Computed values

optB86b-vdW run on pilsenite (Bi4Te3) finished: volume = 34.6 Å³/atom [measured: volume 34.22 Å³/atom (diffraction)]
DFT-r2SCAN run on Fe15Ti6Si7 (No. 148) finished: volume = 11.2 Å³/atom
r2SCAN+rVV10 run on TiBiSe2 (No. 166) finished: volume = 24.3 Å³/atom
DFT-r2SCAN run on CoCa2H6 (No. 225) finished: volume = 9.4 Å³/atom
r2SCAN+U+rVV10 run on Co3Pt4O8Cl6 (P-3) finished: volume = 16.5 Å³/atom
DFT-HSE06 run on KGa5SnP6 (R3m) finished: volume = 22.3 Å³/atom
DFT-r2SCAN run on Mo2VCa2RbCs2O12 (No. 9) finished: volume = 18.0 Å³/atom
r2SCAN+U run on Bi2NiMnO6 (C2/c) finished: volume = 11.7 Å³/atom
r2SCAN+rVV10 run on In2SiTe (I-42d) finished: volume = 31.5 Å³/atom
DFT-r2SCAN run on CaAl2Ge2 (Pnma) finished: volume = 21.8 Å³/atom [measured: CaAl2Ge2 (P-3m1): volume 21.68 Å³/atom (293 K, diffraction)]
DFT-r2SCAN run on AlTaO4 (Cmmm) finished: volume = 10.3 Å³/atom [measured: AlTaO4 (C2/m): volume 11.73 Å³/atom (diffraction)]
DFT-PBEsol run on Rh3Ge2 (No. 164) finished: volume = 14.8 Å³/atom
r2SCAN+D4 run on TeS2 (No. 166) finished: volume = 25.1 Å³/atom
r2SCAN+rVV10 run on Au3SbS3 (No. 161) finished: volume = 22.0 Å³/atom
r2SCAN+rVV10 run on TlBi (P-6m2) finished: volume = 30.9 Å³/atom
DFT-HSE06 run on Bi6O6TeBr4 (No. 166) finished: volume = 23.8 Å³/atom
r2SCAN+rVV10 run on YBaLiSe3 (No. 63) finished: volume = 26.2 Å³/atom
r2SCANh run on HgYBaLi5Sb4 (No. 156) finished: volume = 24.2 Å³/atom
DFT-r2SCAN run on W5Nb4La4O27 (No. 165) finished: volume = 13.5 Å³/atom
r2SCAN+rVV10 run on BiIrZr (No. 216) finished: volume = 22.1 Å³/atom
DFT-r2SCAN run on Ti3N3F2 (No. 139) finished: volume = 10.6 Å³/atom
DFT-r2SCAN run on NbZr3N4 (No. 12) finished: volume = 11.7 Å³/atom
DFT-r2SCAN run on MnP-type CoAs finished: volume = 13.2 Å³/atom [measured: volume 13.52 Å³/atom (diffraction)]
vdW-DF-cx run on SrPoO3 (No. 74) finished: volume = 15.9 Å³/atom